Q: What does DFT-PBEsol give for quartz (SiO₂) [No. 154]?
A: The average volume per atom is 12.9 Å^3/atom.
In experiments on it, the volume is 12.56 Å³/atom (298 K, diffraction).

Task: estimate the DFT-PBE result for tetragonal TiTaN₂ [No. 123].
Answer: average volume per atom 10.3 Å^3/atom

Task: estimate the DFT-PBEsol result for hexagonal La₂F₃Br₃ [No. 174].
Answer: average volume per atom 21.3 Å^3/atom

Q: What does PET-OMat-S (machine-learned potential) give for rhombohedral Fe₂InO₄ [No. 166] (-3% biaxial strain in the (0001) plane)?
A: The average volume per atom is 12.2 Å^3/atom.

Q: What does DFT-PBEsol give for PbZr3O4F6 [Fm-3m] (at 12 GPa)?
A: The average volume per atom is 10.9 Å^3/atom.

Task: estimate the MACE-MPA-0 (machine-learned potential) result for trigonal Be₂YNbSi₂ [No. 164] (+1% biaxial strain in the (0001) plane).
Answer: average volume per atom 15.1 Å^3/atom

Q: What does MACE-MPA-0 (machine-learned potential) give for tetragonal Sc₂PbSnO₆ [No. 123]?
A: The average volume per atom is 14.8 Å^3/atom.

Task: estimate the PET-OMat-S (machine-learned potential) result for tetragonal ordered Hf₀.₅Zr₀.₅O₂ [No. 115] (at 2 GPa).
Answer: average volume per atom 11.3 Å^3/atom

Task: estimate the rigid-ion Morse (force field) result for trigonal ordered Mg₀.₂₅Zn₀.₇₅O [No. 156].
Answer: average volume per atom 11.7 Å^3/atom

Task: estimate the DFT (r2SCAN) result for NbWSi2 [Pmmm] (at 3 GPa).
Answer: average volume per atom 14.7 Å^3/atom

Task: estimate the DFT (r2SCAN) result for hcp Cd [No. 194].
Answer: average volume per atom 21.9 Å^3/atom
Experimentally, it has a volume of 21.59 Å³/atom (diffraction).

Q: What does DFT-PBEsol give for tetragonal Hf₂ZrSiO₈ [No. 119] (+1.5% biaxial strain in the (001) plane)?
A: The average volume per atom is 12.3 Å^3/atom.

Q: What does rigid-ion Morse (force field) give for monoclinic ordered Ge₀.₇₅Si₀.₂₅O₂ [No. 10] (+2.4% biaxial strain in the (010) plane)?
A: The average volume per atom is 9.4 Å^3/atom.

Q: What does DFT-PBE give for trigonal Co₂Pd [No. 164] (-0.75% uniaxial strain along [0001])?
A: The average volume per atom is 12.5 Å^3/atom.

Task: estimate the DFT (LDA) result for rhombohedral InGa₂AlSe₆ [No. 146].
Answer: average volume per atom 21.5 Å^3/atom

Task: estimate the optB88-vdW result for Hf3TiN4 [R-3m] (+3% biaxial strain in the (0001) plane).
Answer: average volume per atom 11.7 Å^3/atom

Task: estimate the DFT-PBE result for rhombohedral ordered Ga₀.₇₅Al₀.₂₅N [No. 166] (-0.75% biaxial strain in the (0001) plane).
Answer: average volume per atom 9.3 Å^3/atom

Task: estimate the CHGNet 0.3.0 (machine-learned potential) result for wurtzite AlSb (+2.4% biaxial strain in the (0001) plane).
Answer: average volume per atom 30.7 Å^3/atom
Experimentally, unstrained AlSb (F-43m) has a volume of 28.86 Å³/atom (diffraction).

Q: What does PW91 give for tetragonal IrCu [No. 123]?
A: The average volume per atom is 13.5 Å^3/atom.

Q: What does DFT-PBE give for orthorhombic SnGe₂SiO₈ [No. 35] (+2% biaxial strain in the (001) plane)?
A: The average volume per atom is 10.3 Å^3/atom.

Task: estimate the PET-MAD-S 1.6 (machine-learned potential) result for cubic Hf₄CN₃ [No. 221] (+1% biaxial strain in the (001) plane).
Answer: average volume per atom 12.0 Å^3/atom

Task: estimate the PET-OMAD-S (machine-learned potential) result for In2NAs [R3m].
Answer: average volume per atom 21.3 Å^3/atom

Q: What does PET-OMat-S (machine-learned potential) give for SrVAs2 [P21/c]?
A: The average volume per atom is 27.4 Å^3/atom.

Task: estimate the DFT (r2SCAN) result for monoclinic InAlAsBi [No. 6].
Answer: average volume per atom 30.1 Å^3/atom